Calculated properties

| formula | symmetry | case | method | remark | result | expt. |
|---|---|---|---|---|---|---|
| CdY2Ag | P4/mmm | - | LDA+SOC | - | theoretical band gap 0.00 eV | - |
| Cs2PtI2Br2 | Pmm2 | - | TM | - | theoretical band gap 1.60 eV | - |
| yttrium niobium nitride YNbN2 | P63/mmc | +4.5% (0001) biaxial strain | mBEEF | - | energy relative to the unstrained cell 72.67 meV/atom; mean in-plane stress, positive in tension 20.52 GPa | - |
| Nb2GaP | R-3m | - | HSE06 | - | lowest optical phonon at the zone centre (negative if imaginary) 165.2 cm⁻¹ | - |
| MgBr2 | R-3m | - | r2SCAN+D3(BJ) | - | density 3.858 g/cm³; mean distance to the nearest neighbour 2.664 Å; lattice constant a 3.819 Å; lattice constant c 18.82 Å; mean distance from the Br site to its 3 nearest neighbours 2.664 Å | MgBr2 (trigonal, P-3m1): density = 3.72 g/cm³ |
| LaGa3Al4 intermetallic | P4/mmm | - | r2SCAN | - | density of states within about 0.2 eV of the Fermi level 0.351 states/eV per atom | - |
| Sc2RhSn intermetallic | P4/mmm | - | r2SCAN | - | density of states within about 0.2 eV of the Fermi level 0.511 states/eV per atom; mean Fermi velocity 4.437 10⁵ m/s; Drude plasma energy (mean over directions) 4.144 eV; Drude plasma energy (in the basal plane) 3.993 eV; Drude plasma energy (along c) 4.431 eV; resistivity times mean free path, ρλ (mean over directions) 15.62 10⁻¹⁶ Ω m² | - |
| rubidium chromium fluoride Rb2CrF5 | P4/mmm | - | HSE03 | - | theoretical band gap 4.81 eV | - |
| PtPdTl intermetallic | C2/m | - | PET-OMat-S (machine-learned potential) | without LO-TO splitting | highest zone-center phonon frequency 155 cm⁻¹ | - |
| CdMg5S4Te2 | P3m1 | - | SCAN | doubtful: it includes the strain energy of another functional's geometry | formation energy -1.24 eV per atom | - |
| lead aluminum niobium oxide Pb2AlNbO6 | I4/m | - | r2SCAN | - | formation energy -2.41 eV per atom | - |
| barium strontium manganese oxide Ba2SrMn2O8 | R-3m | +1.5% (0001) biaxial strain | HSE06 | - | largest spin moment on one atom 1.624 μB; energy relative to the unstrained cell 2.664 meV/atom; mean in-plane stress, positive in tension 1.845 GPa | - |
| Na2SnZrSeS3 | Pm | - | SevenNet-l3i5 (machine-learned potential) | - | bulk modulus 31 GPa | - |
| Hf2Nb3V3S12 | P1 | - | HSE06 | - | highest zone-centre vibration of the computed cell 434.8 cm⁻¹; energy of mixing from HfNb3S6 and HfV3S6 in the R-3 structure 3.955 meV/atom | - |
| ZrIrCoAl intermetallic | F-43m | -1.2% (001) biaxial strain | HSE06 | - | volume 15.0 Å³ per atom | - |
| CsLiSeO4 | F-43m | - | AFQMC | - | cohesive energy 3.900 eV/atom | - |
| cupric oxide (CuO) | P42/mmc | +3% (100) biaxial strain | r2SCAN | without LO-TO splitting | highest zone-center phonon frequency 485 cm⁻¹ | unstrained CuO (monoclinic tenorite, C2/c): highest zone-centre phonon = 633.5 cm⁻¹ (powder, in situ Raman) |
| titanium arsenide (TiAs) | P-6m2 | -2% (0001) biaxial strain | HSE12s | - | lowest optical phonon at the zone centre (negative if imaginary) 254.9 cm⁻¹ | - |
| strontium scandium oxide Sr3Sc2O6 | I4/mmm | - | HSE06 | - | volume 15.1 Å³ per atom | - |
| Cu2Sb-type manganese aluminum germanide | P4/nmm | at 15 GPa | PBEsol | - | lowest optical phonon at the zone centre (negative if imaginary) 138.7 cm⁻¹ | - |
| lithium tantalum oxide Li7TaO6 | R3 | - | LDA | - | theoretical smallest direct gap 4.637 eV | - |
| Na3Sr3Zn3BiAs2 | Imm2 | - | HSE06 | - | theoretical band gap 0.48 eV | - |
| gold aluminum sulfide AuAlS2 | P2/c | - | mBEEF | doubtful: it includes the strain energy of another functional's geometry | formation energy -0.77 eV per atom | - |
| Zn5S3Te2 | C2 | - | HSE06 | - | volume 23.2 Å³ per atom | - |
| InAl2P2Bi | I-4m2 | - | CAM-B3LYP | - | theoretical band gap 3.82 eV | - |
| Cs2KNaOI2 | Immm | +1.2% (001) biaxial strain | PBEsol | - | lowest optical phonon at the zone centre (negative if imaginary) 24.63 cm⁻¹; mean electronic relative permittivity 3.251; long-wavelength refractive index (mean over directions) 1.803 | - |
| B3AlSb4 | Pm | - | PBEsol | without LO-TO splitting | highest zone-center phonon frequency 581 cm⁻¹ | - |
| cadmium magnesium oxide CdMg2O3 | P3m1 | - | HSE06 | - | theoretical smallest direct gap 2.511 eV | - |
| InGa2B2P5 | R3m | - | PBEsol | - | formation energy -0.06 eV per atom | - |
| tantalum molybdenum nitride TaMoN2 | Pmm2 | - | HSE06 | - | bulk modulus 378 GPa | - |
| Ca4GeSe5 | I4 | - | PET-OMAD-S (machine-learned potential) | - | formation energy -1.67 eV per atom | - |
| W3In | Pm-3n | - | MS-PBEl | - | volume 16.5 Å³ per atom | - |